Simulation summary

tetragonal NiFe2(110) surface (#139), 3.5 Å thick layer by PET-OMat-S (machine-learned potential) -> specific surface energy 2.44 J/m²
Ta (Im-3m), (111) surface, 12.5 Å film by PBE -> specific surface energy 2.73 J/m² [experiment: Ta (Im-3m): mean surface energy = 2.5 J/m² (solid-vapor, at the melting point)]
hexagonal ZnTe (#186), neutral Zn-on-Te antisite defect, supercell size: 36 atoms, chemical potential limit: Te-rich by SevenNet-0 (machine-learned potential) -> ΔEf 3.03 eV
tetragonal perovskite TaNaO3 by PBEsol -> V/N 11.9 A^3/atom [experiment: TaNaO3 (Pnma): volume = 12.54 Å³/atom (diffraction)]
SnGe3C4, sheet by PBE -> calculated band gap Eg 2.06 eV
modderite (CoAs) by r²SCAN+rVV10 -> total magnetic moment per atom 0.16 μ_B/atom
monoclinic In2SrBaO5 (#9), Pb-for-Ba substitution, site fraction 1/4 by PET-MAD-S 1.6 (machine-learned potential) -> substitution energy E_sub 4.13 eV
tetragonal Ti2LaKO6 (#121) by PBE -> lattice parameter a 5.534 Å, cell length c 7.939 Å, crystallographic density Dx 5.050 g/cm3, average nearest-neighbor distance ⟨dNN⟩ 2.104 Å, smallest interatomic separation 1.980 Å
monoclinic NiPS4 (#12), ultrathin sheet, 1L by r²SCAN+rVV10 -> D(E) averaged from about 0.2 eV below to about 0.2 eV above EF 0.267 states/eV per atom, largest atomic spin magnetic moment 0.863 μ_B
trigonal SnGeSe4 (#164), neutral Se-on-Ge antisite defect, 24-atom supercell, referenced to the pure elements by r²SCAN+D3(BJ) -> ΔEf 0.96 eV
trigonal Al2Zn(10-10) surface (#164), 7.3 Å thick layer by MACE-MPA-0 (machine-learned potential) -> specific surface energy 0.76 J/m²
InGa5Te5Se, sheet by PBEsol+D3 (remark: doubtful) -> ionization potential 5.09 eV
monoclinic Ge2Si (#8), Mn-for-Si substitution, site fraction 1/10 by PET-OMat-S (machine-learned potential) -> substitution energy E_sub 1.70 eV
thortveitite-type Sc2Si2O7(110) surface, 10.1 Å thick layer by LDA (remark: doubtful: it includes the strain energy of another functional's geometry) -> specific surface energy 1.17 J/m²
tetragonal SnBaF4, ultrathin sheet, 2-layer stack by PBEsol+D3 -> electron effective mass 0.43 m_0
monoclinic Ga2O3(100) surface, 12.1 Å thick layer by SevenNet-l3i5 (machine-learned potential) -> specific surface energy 0.44 J/m²
orthorhombic MoW2Si6(001) surface (#21), 13.2 Å thick layer by PBEsol -> vacuum work function 4.33 eV
alpha-MgCl2 (#166), ultrathin sheet, 2-layer stack by LDA -> ionization potential 8.35 eV
Sc2BC2, (110) surface slab, about 9 Å thick, with gallium in place of the outermost scandium by PBEsol -> D(E) averaged from about 0.2 eV below to about 0.2 eV above EF 0.342 states/eV per atom
In2GaAlSb4 (R3m), (11-20) surface, 9.1 Å film by MACE-MPA-0 (machine-learned potential) -> specific surface energy 0.40 J/m²
trigonal Ga2InScO6(10-10) surface (#164), 8.6 Å thick layer by PBE (remark: doubtful: it includes the strain energy of another functional's geometry) -> specific surface energy 0.84 J/m²
monoclinic GaIn2As3(010) surface (#9), 12.6 Å thick layer by SevenNet-0+D3(BJ) (machine-learned potential) -> specific surface energy 0.66 J/m²
trigonal Cu6SeS5 (#156), neutral S vacancy (site 2 of 5), periodic cell with 36 atoms by PBEsol -> D(E) averaged from about 0.4 eV below to about 0.4 eV above EF 0.375 states/eV per atom
rhombohedral HgCdSeTe(11-20) surface (#160), 6.7 Å thick layer by PBE+D3 -> calculated band gap Eg 1.14 eV